DFT results

Calculations on a neutral missing O atom (site 2 of 8) in ordered Si₀.₇₅Ge₀.₂₅O₂ (space group No. 1) (24-atom cell) with PBEsol yield a calculated largest gap near EF of 4.120 eV and a calculated energy separation between the highest filled and lowest empty states of 4.120 eV.
Calculations on ordered Mg₀.₈Cd₀.₂S (112̄0) (space group No. 160) (6.1 Å film) with PBE yield an electron affinity (EA) of 3.37 eV.
Calculations on Ge2SbGaTeSe4 (space group P3m1) with r2SCAN yield a calculated band-gap energy of 0.22 eV.
With PBE, we obtain for NiAs₂ (nickel diarsenide) (space group No. 225) a density of states within about 0.2 eV of the Fermi energy of 0.322 states/eV per atom, a GH of 28.88 GPa, a polycrystalline Young's modulus (Hill) of 79.84 GPa, a C11 of 166.6 GPa, a C12 of 85.97 GPa and a C44 of 23.04 GPa.
Calculations on C49 HfSi2 (space group Cmcm) with PBEsol yield a V/N of 15.9 Å3/atom. Experiment gives HfSi2 (Cmcm) a volume of 16.23 Å³/atom (diffraction).
Calculations on L11 PtCu (101̄0) (4.7 Å film) with PBE yield a work function of 5.26 eV.
With LDA, we obtain for SrZrO₂ (space group No. 160) a V/N of 18.1 Å3/atom.
Calculations on hexagonal nickel selenide (101̄0) (space group No. 194) (9.5 Å film) with r2SCAN yield an avg. NN distance rNN of 2.448 Å, a vertical distance between the film's topmost and bottommost nuclei of 8.321 Å and a minimum nearest-neighbour distance of 2.437 Å.
Calculations on a neutral In-on-Al antisite (site 1 of 2) in In2Al3P5 (space group Cm) (30-atom cell) with HSE06@PBE yield a calculated energy separation between the highest filled and lowest empty states of 2.263 eV.
With PBEsol, we obtain for a (0 0 1)-oriented surface of LiAlO₂ (lithium aluminate) (space group No. 92) (9.4 Å film) an electron affinity (EA) of 2.53 eV.
With PW91, we obtain for a (1 1 0)-oriented surface of HfSiO₄ (hafnium silicate) (space group No. 141) (7.0 Å film) an E_vac − E_VBM of 7.92 eV.
With LDA, we obtain for a neutral missing Ti atom in rock salt titanium nitride (32-atom cell, N-rich) (remark: doubtful: it includes the strain energy of another functional's geometry) an energy of formation of -0.21 eV.
With PET-OMat-S (machine-learned potential), we obtain for TiMo₂Si₆ (space group No. 21) a V/N of 13.7 Å3/atom.
Calculations on Ba₂CdAs₂ (1 0 0) (space group No. 36) (4.6 Å film) with PBEsol yield an avg. NN distance rNN of 2.797 Å, a vertical distance between the film's topmost and bottommost nuclei of 6.590 Å and a minimum nearest-neighbour distance of 2.604 Å.
Calculations on ordered InP₀.₅Sb₀.₅ (112̄0) (space group No. 156) (6.7 Å film) with PBE yield an electron affinity (EA) of 4.27 eV.
Calculations on ordered NbAs₀.₅P₀.₅ (space group No. 8) with PBEsol yield a ΔHf of -0.92 eV atom⁻¹.
With PBEsol, we obtain for GeSiC (space group P3m1) a cell length a of 3.304 Å, a c of 8.743 Å, a D_calc of 4.529 g/cm³, an avg. NN distance rNN of 2.004 Å and a minimum nearest-neighbour distance of 1.879 Å.
With PBEsol, we obtain for In₃Al₂GaN₆ (space group No. 8) a calculated band-gap energy of 0.64 eV.
With PBEsol, we obtain for Ga substituting for Al (next to 8 Al, 2 Ti and 2 W) in TiWAl6 (space group C2/m) (1 in 18) a density of states within about 0.4 eV of the Fermi energy of 0.297 states/eV per atom.
With SevenNet-0 (machine-learned potential), we obtain for thiospinel tricobalt tetrasulfide a V/N of 14.4 Å3/atom. Experiment gives it a volume of 14.84 Å³/atom (diffraction).
Calculations on B1 lithium hydride (0 0 1) (10.1 Å film) with PBE yield an E_vac − E_VBM of 4.09 eV.
Calculations on BeNi (1 1 0) (space group No. 221) (9.1 Å film) with SevenNet-l3i5 (machine-learned potential) yield a γ_surf of 2.19 J m⁻².
With SevenNet-0 (machine-learned potential), we obtain for chalcopyrite magnesium germanium arsenide (1 1 0) (10.6 Å film) a γ_surf of 0.55 J m⁻².
Calculations on a neutral B interstitial in WB (tungsten monoboride) (space group No. 15) (32-atom cell, B-rich) with SevenNet-0 (machine-learned potential) yield an energy of formation of 1.59 eV.
With PBEsol, we obtain for ordered Mg₀.₅Zn₀.₅S₀.₇₅Te₀.₂₅ (space group No. 38) a V/N of 23.0 Å3/atom.
Calculations on Ti₃MoSi₂C₆ (1 0 0) (space group No. 5) (4.8 Å film) with PBEsol yield a density of states within about 0.2 eV of the Fermi energy of 0.317 states/eV per atom.
With r2SCAN, we obtain for a neutral Nb-on-Ta antisite (site 2 of 2) in Ta2Nb4AsP5 (space group Cm) (36-atom cell, from the pure elements) (remark: doubtful: it includes the strain energy of another functional's geometry) an energy of formation of -0.13 eV.
Calculations on Si substituting for P (next to 4 In) in In4AlP3As2 (space group Cm) (1 in 9) with PBEsol yield a cell length a of 7.197 Å, a unit-cell parameter b of 4.160 Å, a c of 17.20 Å, a mean dopant-site bond length (CN = 4) of 2.540 Å and a change in cell volume per atom of 0.383 %.
With LDA, we obtain for PdNiGe₂ (1 0 0) (space group No. 31) (5.3 Å film) (remark: doubtful: it includes the strain energy of another functional's geometry) a γ_surf of 1.63 J m⁻².
Calculations on Cd₂Mn₃Te₅ (112̄0) (space group No. 160) (9.0 Å film) with PET-OMat-S (machine-learned potential) (remark: not the ground state) yield a γ_surf of 0.25 J m⁻².
With PBE, we obtain for a neutral F interstitial in Y3AlN4 (space group P-43m) (32-atom cell, from the pure elements) (remark: doubtful: it includes the strain energy of another functional's geometry) an energy of formation of -4.12 eV.
With PBEsol, we obtain for TiSiN₂O (0 1 0) (space group No. 9) (5.8 Å film) a calculated direct band gap of 1.987 eV.